{"formula": "MoIr2", "sg": "Cmcm", "xc": "PBEsol", "formation energy [eV per atom]": -0.35}
{"formula": "Ca2CuO2Cl2", "sg": "No. 139", "xc": "r²SCAN", "formation energy [eV per atom]": -2.33}
{"formula": "α-MnMoO4", "case": "Ga_{Mn} center (site 2 of 2), substitution level 1/4", "xc": "r2SCAN+rVV10", "remark": "not the ground state", "net spin moment of the cell [μB]": 16, "largest spin moment on one atom [μB]": 4.209}
{"formula": "Hf5S6Se4", "sg": "No. 12", "case": "two-dimensional structure, number of layers: 2", "xc": "r2SCAN+rVV10", "cleavage energy [J/m²]": 0.33}
{"formula": "Hf3AuN", "sg": "Pm-3m", "xc": "r²SCAN", "lattice constant a [Å]": 4.385}
{"formula": "zinc hafnium nitride ZnHfN2", "sg": "No. 122", "case": "(110)-oriented surface, 5.0 Å thick layer", "xc": "MACE-MPA-0 (machine-learned potential)", "surface energy [J/m²]": 1.63}
{"formula": "D022 VPt3", "xc": "SCAN+rVV10", "net magnetic moment [μB per atom]": 0.25, "experiment": "saturation moment per atom = 0.025 μB (4.2 K, high-field magnetization to 150 kOe)"}
{"formula": "Sn3PS4F3", "sg": "R3", "case": "neutral H interstitial, 33-atom cell", "xc": "HSE06", "calculated widest gap near the Fermi level [eV]": 1.878, "calculated gap between filled and empty levels [eV]": 0.518, "net spin moment of the cell [μB]": 1, "largest spin moment on one atom [μB]": 0.210}
{"formula": "PdNi2Au3Sn6 intermetallic", "sg": "No. 164", "case": "(10-10)-oriented surface, 10.7 Å thick layer", "xc": "HSEsol", "work function [eV]": 4.48}
{"formula": "GdPdTl intermetallic", "sg": "No. 189", "case": "(10-10)-oriented surface, 6.7 Å thick layer", "xc": "r²SCAN", "surface energy [J/m²]": 1.21}
{"formula": "chromium gallium selenide Cr2GaSe4", "sg": "No. 227", "case": "neutral Ga_{Se} center, 28-site supercell, all Δμ = 0 relative to the elemental phases", "xc": "PBEsol", "formation energy [eV]": 2.29}
{"formula": "Ge2PtS2Te2", "sg": "No. 12", "xc": "HSE06+D3", "lattice constant a [Å]": 11.34, "lattice constant b [Å]": 3.694, "lattice constant c [Å]": 8.957, "density [g/cm³]": 6.551, "mean distance to the nearest neighbour [Å]": 2.432, "β of the conventional cell [°]": 117.0}